Calculated properties

crystal, symmetry, experiment, theory, average volume per atom [Å^3/atom]
BaIrO3, Pm-3m, volume 13.79 Å³/atom (diffraction), optB86b-vdW, 13
full-Heusler Ru2SnTi, -, -, DFT (r2SCAN), 15
CdP4, No. 14, volume 20.67 Å³/atom (diffraction), HSEsol, 20
A15 IrV3, -, volume 13.70 Å³/atom (diffraction), DFT (PBEsol), 13
NaCl-type TeYb, -, volume 32.25 Å³/atom (diffraction), DFT (LDA), 28
rock salt CTa, -, volume 11.04 Å³/atom (diffraction), optB86b-vdW, 11
B3Ni4, No. 62, volume 8.36 Å³/atom (diffraction), r²SCAN-L, 8
monoclinic CaO6Sr2W, -, "volume 13.84 Å³/atom (293 K, diffraction)", hybrid DFT (HSE06), 14
InNaTe2, No. 140, volume 31.53 Å³/atom (diffraction), DFT (PBEsol), 30
gahnite (Al2O4Zn), -, volume 9.44 Å³/atom (diffraction), rVV10, 10
cotunnite (Cl2Pb), -, volume 25.91 Å³/atom (diffraction), r²SCAN-L, 27
AlTi4N3, P63/mmc, volume 11.33 Å³/atom (diffraction), SCAN, 11